Compound; Symmetry; Case; Theory; Remark; Result; measured
Rb2ZnCl4; I4/mmm, no. 139; -; HSE06; -; mean atomic volume 29.1 Å^3/atom; Rb2ZnCl4 (Pnma): volume = 30.21 Å³/atom (diffraction)
ScGaAlN3; P3m1, no. 156; -; PET-MAD-S 1.6 (machine-learned potential); -; mean atomic volume 9.6 Å^3/atom; -
Mg2ZrS4; C2/m, no. 12; -; r2SCAN+D3(BJ)-ATM; -; mh* (harmonic average over directions) 0.483 mₑ; -
SrCaMgAsSb; Cmc21, no. 36; -; PBEsol; doubtful; "⟨ε∞⟩ 9.957; polarization-averaged long-wavelength refractive index 3.155"; -
TiWPtCu; Pmmm, no. 47; -; MACE-MPA-0 (machine-learned potential); doubtful: it relaxed to a cell whose proportions differ from the given one's by over 8%; "Voigt–Reuss–Hill shear modulus 77.19 GPa; modulus of elasticity (Hill average) 208.5 GPa; ν (Hill average) 0.350; isotropic aggregate VP 4.911 km/s; polycrystalline transverse sound velocity 2.357 km/s; Debye temperature (elastic) 322.4 K"; -
CaAg2Ge2; I4/mmm, no. 139; +2% uniaxial strain along [110]; LDA; -; DOS near EF (about ±0.2 eV) 0.298 states/eV per atom; -
Hf3TaCN3; Immm, no. 71; -; r2SCAN; -; mean atomic volume 11.5 Å^3/atom; -
Na2MgC2O6; R-3m; -; r2SCAN; -; electron effective mass m* 0.88 mₑ; -
BaAl2Se2Te2; Cccm, no. 66; -2% uniaxial strain along [100]; HSE06; -; computed band gap Eg 2.95 eV; -
Zn2SnSiP4; I-4; -; PBEsol; -; formation enthalpy -0.25 eV per atom; -
SbNTe; P21/c, no. 14; -; LDA; doubtful: the result may have an error that comes from the set-up or the analysis; lowest optical phonon frequency at Γ (imaginary shown as negative) 11.04 cm^-1; -
Föppl-structure LiO; -; -1.5% uniaxial strain along [11-20], other dimensions held; PBEsol; -; lowest optical phonon frequency at Γ (imaginary shown as negative) 133.4 cm^-1; -